Computed values

With HSE06, we obtain for a Si atom occupying an Al lattice site in Al2 Sr1 Te4 (space group #66) (1/8 substitution) a computed maximum gap around the Fermi energy of 1.341 eV and a computed energy separation between the highest filled and lowest empty states of 0.000 eV.
With PBEsol, we obtain for an In atom occupying a Zn lattice site in Mg5 O6 Zn1 (space group #155) (1/4 substitution) a computed maximum gap around the Fermi energy of 2.371 eV and a computed energy separation between the highest filled and lowest empty states of 0.000 eV.
Calculations on a Ge atom occupying an Al lattice site (4-fold site) in θ-alumina (1/24 substitution) with HSE06 yield a computed maximum gap around the Fermi energy of 3.671 eV, a computed energy separation between the highest filled and lowest empty states of 1.653 eV, a total spin moment per cell of 1 Bohr magnetons and a maximum site-projected spin moment of 0.308 Bohr magnetons. Measurements on undoped Al2O3 (θ, C2/m) find a band gap of 7.4 eV.
With HSE06, we obtain for tetradymite-type Bi2Se2Te a computed maximum gap around the Fermi energy of 1.267 eV and a computed energy separation between the highest filled and lowest empty states of 1.267 eV. Measurements on Bi2Se2Te (alloy, R-3m) find a band gap of 0.25 eV (ARPES at 10-80 K).
With TASK, we obtain for a Cd atom occupying an Au lattice site in inverse perovskite rubidium auride oxide (1/7 substitution) a computed maximum gap around the Fermi energy of 0.926 eV and a computed energy separation between the highest filled and lowest empty states of 0.000 eV.
Calculations on Ru substituting for In in delafossite CuInO2 (space group R-3m) (1 in 7) with r²SCAN50 yield a computed maximum gap around the Fermi energy of 5.102 eV, a computed energy separation between the highest filled and lowest empty states of 5.102 eV, a total spin moment per cell of 1 Bohr magnetons and a maximum site-projected spin moment of 0.929 Bohr magnetons.
Calculations on a Sn atom occupying a Pb lattice site (site 2 of 4) in ordered PbS0.125Te0.875 (space group #2) (1/16 substitution) with HSE06 (remark: doubtful: the cells may differ in a second way, such as a distortion that only some of them made, so their differences needn't come from the stated change) yield a computed maximum gap around the Fermi energy of 1.032 eV and a computed energy separation between the highest filled and lowest empty states of 1.032 eV.
Calculations on O7 Sn2 Sr3 (space group #63) with HSE06 yield a computed maximum gap around the Fermi energy of 4.103 eV and a computed energy separation between the highest filled and lowest empty states of 4.103 eV.